Computed values

| Compound | Space group | Case | Method | Remark | Result | experiment |
|---|---|---|---|---|---|---|
| AuAg5 | P-3m1 | - | PBE | doubtful | density of electronic states g(E) within roughly 0.4 eV on either side of the Fermi level 0.252 states/eV per atom | - |
| palladium | Fm-3m | substitutional Ir impurity, 1 in 27 | LDA | doubtful | density of electronic states g(E) within roughly 0.4 eV on either side of the Fermi level 1.571 states/eV per atom | - |
| Co2HfSi2 | I4/mmm | neutral Hf monovacancy, under -1.5% of biaxial strain in the (001) plane (on the ordered crystal's own axes), 25-atom cell | PBEsol | - | density of electronic states g(E) within roughly 0.4 eV on either side of the Fermi level 0.536 states/eV per atom | - |
| WVS4 | P-6m2 | In on the vanadium site, 1 in 4 | PBE+D3(BJ) | - | density of electronic states g(E) within roughly 0.4 eV on either side of the Fermi level 0.399 states/eV per atom; spin polarisation in the vicinity of the Fermi level 11.96 %; net spin magnetic moment per cell 1.263 μ_B; largest local magnetic moment (spin contribution) 0.391 μ_B | - |
| ZrCuSi2 | P4/nmm | neutral B at an interstitial site, under -1% of biaxial strain in the (001) plane (on the ordered crystal's own axes), 32-atom cell | PBE | - | density of electronic states g(E) within roughly 0.4 eV on either side of the Fermi level 0.248 states/eV per atom | - |
| TiNiSi2 | P4/mmm | - | PBE | - | density of electronic states g(E) within roughly 0.4 eV on either side of the Fermi level 0.507 states/eV per atom | - |
| ordered PtAl0.25Ga1.75 | P-43m | Cd on the Ga site (site 2 of 3), 1 in 28 | PBEsol | doubtful | density of electronic states g(E) within roughly 0.4 eV on either side of the Fermi level 0.345 states/eV per atom | - |
| Li | R-3m | - | WC | - | density of electronic states g(E) within roughly 0.4 eV on either side of the Fermi level 0.479 states/eV per atom; direction-averaged ωp 6.766 eV; basal-plane Drude plasma energy ħω_p 6.771 eV; ħω_p,c 6.755 eV; orientation-averaged ρλ product 9.378 10⁻¹⁶ Ω m²; bulk resistivity × MFP, basal plane 9.366 10⁻¹⁶ Ω m² | Li (Im-3m): plasma energy 6.4 eV (by fitting optical data) |
| Co6PdPtSi8 | R3 | - | LDA | - | density of electronic states g(E) within roughly 0.4 eV on either side of the Fermi level 0.364 states/eV per atom | - |
| HfTi2N3 | I4/mmm | neutral Hf-on-Ti antisite defect, 30-atom cell | PBE | - | density of electronic states g(E) within roughly 0.4 eV on either side of the Fermi level 0.372 states/eV per atom | - |
| CoCuSi2 | Pmc21 | - | r²SCAN+rVV10 | - | density of electronic states g(E) within roughly 0.4 eV on either side of the Fermi level 0.284 states/eV per atom | - |
| MnNiP | P-62m | Se substituting for P (next to 3 Mn and 6 Ni), 16.7% Se | PBEsol | - | density of electronic states g(E) within roughly 0.4 eV on either side of the Fermi level 0.689 states/eV per atom; spin polarisation in the vicinity of the Fermi level -40.52 %; net spin magnetic moment per cell 13.04 μ_B; largest local magnetic moment (spin contribution) 2.264 μ_B | - |
| B1 tantalum monocarbide | - | N on the C site, 1 in 16 | PBE | - | density of electronic states g(E) within roughly 0.4 eV on either side of the Fermi level 0.303 states/eV per atom | - |
| bcc iron | - | substitutional Re impurity, 1 in 32 | r2SCAN | doubtful | density of electronic states g(E) within roughly 0.4 eV on either side of the Fermi level 0.688 states/eV per atom; spin polarisation in the vicinity of the Fermi level -19.68 %; net spin magnetic moment per cell 74.96 μ_B; largest local magnetic moment (spin contribution) 2.601 μ_B | - |
| Si3C | R-3m | - | LDA | - | density of electronic states g(E) within roughly 0.4 eV on either side of the Fermi level 0.189 states/eV per atom | - |
| MoAs | P63/mmc | W substituting for Mo (site 2 of 2), 1 in 16 | r2SCAN | - | density of electronic states g(E) within roughly 0.4 eV on either side of the Fermi level 0.450 states/eV per atom | - |
| Ta3MoSe8 | Cm | - | optB88-vdW | - | density of electronic states g(E) within roughly 0.4 eV on either side of the Fermi level 0.596 states/eV per atom | - |
| ordered Sn0.2Ge0.8 | Imm2 | As on the Ge site (site 5 of 5), 12.5% As | PBEsol | - | density of electronic states g(E) within roughly 0.4 eV on either side of the Fermi level 0.202 states/eV per atom | - |
| TiMoC2 | R-3m | neutral Ti-on-Mo antisite, 28-atom cell | SCAN | - | density of electronic states g(E) within roughly 0.4 eV on either side of the Fermi level 0.338 states/eV per atom | - |
| NbW2Mo | Pmmm | - | WC | - | density of electronic states g(E) within roughly 0.4 eV on either side of the Fermi level 0.461 states/eV per atom | - |
| WTaS3Se | P3m1 | neutral S-on-Ta antisite defect (next to 6 S), 36-atom cell | r²SCAN+D3(BJ) | - | density of electronic states g(E) within roughly 0.4 eV on either side of the Fermi level 0.261 states/eV per atom | - |
| HfWO5 | Pm | N on the O site (site 4 of 5), 2.86% N | r2SCAN | doubtful: the cells may differ in a second way, such as a distortion that only some of them made, so their differences needn't come from the stated change | density of electronic states g(E) within roughly 0.4 eV on either side of the Fermi level 0.081 states/eV per atom | - |
| VSi3C4 | P3m1 | N on the C site (site 3 of 4), 1 in 16 | PBEsol | - | density of electronic states g(E) within roughly 0.4 eV on either side of the Fermi level 0.330 states/eV per atom; spin polarisation in the vicinity of the Fermi level 15.55 %; net spin magnetic moment per cell 2.29 μ_B; largest local magnetic moment (spin contribution) 0.598 μ_B | - |
| TiTaNbC3 | P3m1 | P on the C site (next to 3 Ta and 3 Ti), 3.7% P | PBE | - | density of electronic states g(E) within roughly 0.4 eV on either side of the Fermi level 0.313 states/eV per atom | - |
| Ge2SbGaTe5 | P3m1 | neutral Sb monovacancy, 36-atom cell | rev-vdW-DF2 | doubtful | density of electronic states g(E) within roughly 0.4 eV on either side of the Fermi level 0.420 states/eV per atom | - |
| TiVO4 | P-421m | neutral vanadium-on-Ti antisite defect, 24-atom cell | PBEsol | - | density of electronic states g(E) within roughly 0.4 eV on either side of the Fermi level 0.400 states/eV per atom; spin polarisation in the vicinity of the Fermi level 78.71 %; net spin magnetic moment per cell 5 μ_B; largest local magnetic moment (spin contribution) 0.840 μ_B | - |
| TaNb2Ge6 | C222 | - | r2SCAN | - | density of electronic states g(E) within roughly 0.4 eV on either side of the Fermi level 0.326 states/eV per atom; mixing enthalpy with respect to P6222 TaGe2 and P6222 NbGe2 -1.146 meV/atom | - |
| HfNi2Si2 | I4/mmm | - | PBEsol | - | density of electronic states g(E) within roughly 0.4 eV on either side of the Fermi level 0.523 states/eV per atom | - |
| ordered Zr0.5Ti0.5Sn | Pmn21 | In on the Sn site (10-fold site), 1 in 16 | PBEsol | - | density of electronic states g(E) within roughly 0.4 eV on either side of the Fermi level 0.533 states/eV per atom | - |
| rutile-type iridium dioxide | - | N on the O site, 1 in 16 | PBE | - | density of electronic states g(E) within roughly 0.4 eV on either side of the Fermi level 0.464 states/eV per atom | - |
| CsOs2O6 | I41/amd | neutral O monovacancy, 36-atom cell | r2SCAN | - | density of electronic states g(E) within roughly 0.4 eV on either side of the Fermi level 0.530 states/eV per atom | - |
| CoCuBC | Amm2 | Ru substituting for Co, 1 in 8 | PBEsol | - | density of electronic states g(E) within roughly 0.4 eV on either side of the Fermi level 0.543 states/eV per atom | - |